| Compound | Space group | Case | Functional | Remark | Result | lab value |
|---|---|---|---|---|---|---|
| monoclinic Sc3Ga2AlN6 | #8 | at 4 GPa | r2SCAN+D3(BJ) | - | hole conductivity effective mass (directional harmonic mean) 0.616 m_e | - |
| γ-Ge3N4 | - | - | HSE06 | - | computed minimum direct band gap 3.250 eV | - |
| SnMoS3Se | P3m1 | - | rev-vdW-DF2 | - | mean atomic volume 21.1 Å3/atom | - |
| orthorhombic Ag2FBr | #38 | at 4 GPa | AM05 | - | mean atomic volume 17.5 Å3/atom | - |
| cubic Sc3InN4 | #221 | - | r²SCAN | - | mean atomic volume 11.7 Å3/atom | - |
| WMo3S8 | P-6m2 | - | LDA | - | mean atomic volume 16.9 Å3/atom | - |
| β-HGaO2 | - | - | PBE0@PBE | - | computed minimum direct band gap 5.361 eV | HGaO2 (Pnma): band gap = 5.27 eV (film) |
| rhombohedral Hf2SiN4 | #160 | - | WC | doubtful: it includes the strain energy of another functional's geometry | formation energy -1.41 eV atom⁻¹ | - |
| cubic Cd3HgTe4 | #215 | at 4 GPa | PET-OMAD-S (machine-learned potential) | - | mean atomic volume 31.7 Å3/atom | - |
| rhombohedral Li8WO6 | #148 | -1.5% (0001) biaxial strain | PBEsol | - | mean atomic volume 8.3 Å3/atom | - |
| cubic Sn3As4 | #215 | - | PBEsol | - | G_VRH 23.03 GPa; Young's modulus E in the Hill approximation 58.57 GPa; single-crystal elastic constant C11 62.83 GPa; single-crystal elastic constant C12 32.69 GPa; single-crystal elastic constant C44 30.61 GPa | - |
| orthorhombic BaSrZr2O6 | #25 | -1.5% (001) biaxial strain | HSEsol | - | computed band gap E_g 4.84 eV | - |
| PbSi4C2Ge3 | R3m | +2.4% biaxial strain in the (0001) plane, other dimensions held | rev-vdW-DF2 | - | mean nearest-neighbour distance 2.184 Å; shortest Pb–X distance (X in the first shell) 2.549 Å; maximum distance from Pb to its first-shell neighbors 2.549 Å | - |
| tetragonal CoNi2Sn6 | #139 | - | PBEsol | doubtful: it includes the strain energy of another functional's geometry | formation energy -0.20 eV atom⁻¹ | - |
| CuGaO2 | P3m1 | at 4 GPa | PBE+D3 | - | mean atomic volume 11.8 Å3/atom | CuGaO2 (R-3m) at ambient pressure: volume = 11.32 Å³/atom (diffraction) |
| orthorhombic WMoO4 | #65 | -1.5% strain applied along the [010] axis | PBE | - | lattice constant a 7.007 Å; unit-cell parameter b 6.938 Å; lattice constant c 2.735 Å; volumetric mass density 8.586 g cm⁻³; mean nearest-neighbour distance 1.966 Å; shortest W–X distance (X in the first shell) 1.960 Å | - |
| tetragonal Ir2ZnB2 | #139 | -2.4% (001) biaxial strain | PET-OMAD-S+D3(BJ) (machine-learned potential) | - | strain energy per atom 11.82 meV/atom; mean in-plane normal stress in the tension-positive convention -7.367 GPa | - |
| Co2NiSi6 | I4/mmm | +2% uniaxial strain along [100] | PBE | - | lattice constant c 15.95 Å; volumetric mass density 4.880 g cm⁻³; mean nearest-neighbour distance 2.316 Å; shortest Si–X distance (X in the first shell) 2.301 Å; maximum distance from Si to its first-shell neighbors 2.359 Å; strain averaged over the two transverse directions -0.568 % | - |
| trigonal SnSi5 | #156 | +1% (0001) biaxial strain | PBE0 | - | computed band gap E_g 1.56 eV | - |
| orthorhombic AlB5P6 | #38 | - | MACE-MPA-0 (machine-learned potential) | doubtful: it includes the strain energy of another functional's geometry | formation energy 0.09 eV atom⁻¹ | - |
| CdHgBr4 | - | atomically thin sheet | rSCAN | - | electron affinity 4.55 eV | - |
| trigonal NbCrGe | #156 | - | SevenNet-l3i5 (machine-learned potential) | doubtful: it relaxed to a cell whose proportions differ from the given one's by over 8% | single-crystal elastic constant C11 163.4 GPa; single-crystal elastic constant C12 135.1 GPa; single-crystal elastic constant C13 159.1 GPa; single-crystal elastic constant C33 322.6 GPa; single-crystal elastic constant C44 5.19 GPa | - |
| SrAsFeReO6 | R3 | - | MS2 | - | largest atomic spin magnetic moment 3.660 μB | - |
| 6H-SiC | #186 | initial structure: P63mc, variant 2 | PBEsol | - | mean atomic volume 10.5 Å3/atom | volume = 10.36 Å³/atom (6-layer polytype, diffraction) |